Calculated properties

formula & space group & system & method & remark & net magnetic moment μ [μB per atom] & expt. \\
\hline
ZrMn6GaPb5 & P-6m2 & - & HISS & not the ground state & 1.7 & - \\
ZrCo$_{2}$P$_{2}$ & #139 & - & optPBE-vdW & - & 0.2 & - \\
EuLi$_{4}$P$_{3}$ & #123 & - & HSE & - & 0.8 & - \\
TiMoCu4Ag2 & P-4m2 & - & r2SCAN+rVV10 & - & 0.6 & - \\
Ni$_{7}$Zn$_{3}$ & #12 & ferromagnetic configuration & HSE & - & 0.3 & - \\
MnCu$_{5}$Sb & #123 & - & r²SCAN & - & 0.6 & - \\
Mn$_{5}$Pt & #65 & applied [001]–[100] shear of +3.38% & GGA-PBEsol & - & 0.0 & - \\
RbCrTe2O8 & P-3 & - & vdW-DF2 & doubtful: it relaxed to a cell whose proportions differ from the given one's by over 8% & 0.2 & - \\
Pb$_{2}$CoTeO$_{6}$ & #148 & uniaxial strain ∥ [0001]: +1.2% & r²SCAN & - & 0.3 & - \\
FeCo3 & P4/mmm & - & PBEsol+SOC & not the ground state & 0.9 & - \\
MnSi & #198 & at the lattice parameters of WSi & r²SCAN & - & 1.3 & unstrained MnSi (cubic B20, P213): saturation moment per atom = 0.2 μB (single crystal, SQUID magnetometry) \\
FeRuCu$_{2}$O$_{8}$ & #82 & - & GGA-PBEsol & - & 0.1 & - \\
Mn$_{5}$Fe$_{2}$Pd$_{7}$ & #123 & at the lattice parameters of Mn$_{5}$Fe$_{2}$Ni$_{7}$ & HSE & - & 2.2 & - \\
La2Mn2O5 & Pbam & on the lattice of La2Cu2O5 & r²SCAN & - & 0.9 & - \\
CoPt3 & Pm-3m & -1% uniaxial strain along [001] & GGA-PBEsol & - & 0.7 & unstrained Co0.25Pt0.75 (Pm-3m): saturation moment per atom = 0.7 μB \\
PbCoS$_{2}$ & #129 & AFM, alternating (100) planes & GAM & doubtful & 0.0 & - \\
Fe$_{3}$Ge & #221 & - & GGA-PBEsol & - & 1.6 & saturation moment per atom = 1.65 μB (cubic L1_2 (ε1), 0 K) \\
GdZnAsO & #129 & - & r²SCAN & - & 1.8 & - \\
Li2MnGeSe4 & I-42m & spins parallel & PBEsol+U & - & 0.6 & - \\
Sr$_{2}$Fe$_{2}$OSe$_{2}$F$_{2}$ & #139 & ferromagnetic configuration & BEEF-vdW & - & 0.9 & - \\
Ca$_{2}$OsBiO$_{6}$ & #148 & (0001) biaxial strain, ε$_{∥}$ = -3%, ε$_{⊥}$ = 0 & r²SCAN & - & 0.3 & - \\
MnRhCoGe & #216 & uniaxial ε_[111] = +2%, ε$_{⊥}$ = 0 & GGA-PBEsol & - & 1.3 & MnRhCoGe (LiMgPdSn-type (Y-type) cubic Heusler, F-43m): saturation moment per atom = 1.225 μB (5 K, vibrating sample magnetometry up to 50 kOe) \\
VW$_{3}$Se$_{5}$Te$_{3}$ & #156 & - & GGA-PBEsol & - & 0.1 & - \\
MnGaNO & #29 & - & mBJ & not the ground state & 1.2 & - \\